Simulation summary

Q: What does PET-OMat-S (machine-learned potential) give for CaLi2SiSTe3 in Cm, no. 8?
A: The min. optical phonon freq. at Γ (imag. as negative) is 59.02 1/cm.

Task: estimate the LDA+U result for BaSrW2O8 in I-4m2.
Answer: static dielectric constant 7

Q: What does DFT (LDA) give for Cd2STe in Pmn2_1, no. 31 (under 2 GPa pressure)?
A: The cell volume per atom is 27 Å3/atom.

Q: What does DFT (r2SCAN) give for Na2Al2PoTe3 in Fmm2, no. 42?
A: The cell volume per atom is 30 Å3/atom.

Task: estimate the MACE-MPA-0+D3(BJ) (machine-learned potential) result for tin gold iodide (Sn2AuI7) in P-1, no. 2.
Answer: B0 14 GPa

Q: What does DFT (PBEsol) give for La2Rh3Ge in R-3m?
A: The formation energy is -0.8 eV/atom.

Task: estimate the DFT (PBEsol) result for In2Al5As5Bi2 in R3m, no. 160.
Answer: B0 57 GPa

Task: estimate the PET-OMat-S (machine-learned potential) result for CaCuAl intermetallic in I4/mmm, no. 139.
Answer: isotropic shear modulus μ (Hill approximation) 27.04 GPa, Hill-averaged Young's modulus 68.08 GPa, E − E(P-62m) 24.95 meV per atom, VRH Poisson's ratio 0.259, longitudinal wave velocity of the polycrystalline aggregate 4.997 km/s and speed of sound (shear waves, polycrystal) 2.850 km/s

Task: estimate the DFT (r2SCAN) result for YCuAg in Cmcm.
Answer: formation energy -0.2 eV/atom

Q: What does revTPSS give for zirconium niobium nitride (ZrNbN2) in P4/mmm, no. 123?
A: The cell volume per atom is 11 Å3/atom.

Q: What does DFT (PBEsol) give for NaScO2 in P63/mmc?
A: The calculated lowest direct band-gap energy E_dir is 4.494 eV.

Task: estimate the DFT (LDA) result for TaNbNi6 intermetallic in Cmmm, no. 65.
Answer: electronic density of states near the Fermi level (within about 0.4 eV) 0.449 states/eV per atom and mixing enthalpy with respect to I4/mmm TaNi3 and I4/mmm NbNi3 0.098 meV per atom

Q: What does hybrid DFT (HSE06) give for BaMg2O3 in Immm (+1.6% biaxial strain in the (100) plane)?
A: The calculated band gap is 4.7 eV.

Task: estimate the DFT (PBEsol) result for BeZn4S5 in R3m.
Answer: effective mass of electrons 0.20 m_e

Q: What does PET-OMAD-S+D3(BJ) (machine-learned potential) give for GePTe3 in R-3, no. 148 (+1.5% (0001) biaxial strain)?
A: The total energy per atom referenced to zero strain is 2.220 meV per atom and the average of the two in-plane principal stresses (tension taken as positive) is 1.013 GPa.

Task: estimate the hybrid DFT (HSE06) result for PdNi2Al intermetallic in P4/mmm, no. 123 (-0.5% uniaxial strain parallel to [001]) (remark: without LO-TO splitting).
Answer: maximum zone-center phonon frequency (no LO-TO splitting) 291 1/cm

Q: What does hybrid DFT (HSE06) give for CsCl-type PdAl (+2.4% (001) biaxial strain) (remark: doubtful: the k-mesh, or the interpolation on it, may be too coarse)?
A: The total energy per atom referenced to zero strain is 10.88 meV per atom and the average of the two in-plane principal stresses (tension taken as positive) is 4.609 GPa.

Q: What does mBEEF give for magnesium cadmium sulfide (MgCd3S4) in R3m, no. 160?
A: The cell volume per atom is 25 Å3/atom.

Task: estimate the SevenNet-l3i5 (machine-learned potential) result for Rh2In2Sn intermetallic in P-3m1, no. 164.
Answer: elastic constant C44 25.52 GPa, VRH Poisson's ratio 0.394, longitudinal wave velocity of the polycrystalline aggregate 3.951 km/s, speed of sound (shear waves, polycrystal) 1.653 km/s and elastic Debye temperature θD 204.9 K

Q: What does DFT (LDA) give for lithium germanide (Li2Ge) in Cmcm, no. 63?
A: The cell volume per atom is 14 Å3/atom.

Task: estimate the r2SCAN+rVV10 result for tin titanium sulfide (SnTi2S6) in C2/m, no. 12 (constrained to the SnTi2Se6 lattice) (remark: without LO-TO splitting).
Answer: maximum zone-center phonon frequency (no LO-TO splitting) 363 1/cm

Q: What does evGW@r2SCAN give for scandium indium aluminum nitride (Sc2InAlN4) in Pm, no. 6 (under biaxial strain of +1.5% in the (010) plane, other dimensions fixed)?
A: The calculated lowest direct band-gap energy E_dir is 3.152 eV.

Task: estimate the SevenNet-l3i5 (machine-learned potential) result for ScCuRhSi2 in I-4m2.
Answer: isotropic shear modulus μ (Hill approximation) 41.88 GPa, Hill-averaged Young's modulus 114.7 GPa, elastic constant C11 176.1 GPa, elastic constant C12 125.7 GPa, elastic constant C13 121.4 GPa and elastic constant C33 229.1 GPa

Q: What does TASK give for manganese monoxide (MnO) in Cmc2_1, no. 36?
A: The maximum local spin moment is 4.491 μ_B.
In experiments on MnO (Fm-3m), the ordered moment is 5 μB (for Mn, neutron diffraction).

Q: What does PBE0 give for strontium zirconium titanium oxide (Sr2ZrTiO6) in C2/m, no. 12 (-1.6% (001) biaxial strain)?
A: The calculated lowest direct band-gap energy E_dir is 5.031 eV.

Q: What does DFT (r2SCAN) give for Ga2Se2Te in I4_1md, no. 109 (+0.5% uniaxial strain parallel to [001])?
A: The a-axis lattice constant is 7.336 Å, the length of lattice vector c is 10.88 Å, the mass density is 4.821 g cm⁻³, the average distance from each atom to its closest neighbor is 2.456 Å, the distance from selenium to the closest atom in its first coordination shell is 2.427 Å and the longest Se bond length in the first coordination shell is 2.475 Å.
In the lab, unstrained Ga2Se2Te (I41md) shows a = 7.261, c = 10.72 Å (diffraction).

Q: What does DFT (r2SCAN) give for GeSi2 in I-4m2, no. 119?
A: The B0 is 89 GPa.

Task: estimate the DFT (PBEsol) result for rubidium copper telluride (RbCuTe) in P-6m2, no. 187 (remark: doubtful).
Answer: static dielectric constant 11

Q: What does DD-r2SCANH give for magnesium indium telluride (MgIn2Te4) in P-42m, no. 111?
A: The calculated band gap is 1.9 eV.

Q: What does MACE-MPA-0 (machine-learned potential) give for TaNb2Mo3 in Cmmm?
A: The B0 is 261 GPa.

Task: estimate the DFT (PBEsol) result for SrVNiAs2 in I-4m2.
Answer: formation energy -0.7 eV/atom

Q: What does DFT (r2SCAN) give for BaSr3Ni4Si4 in I4mm?
A: The calculated band gap is 0.0 eV.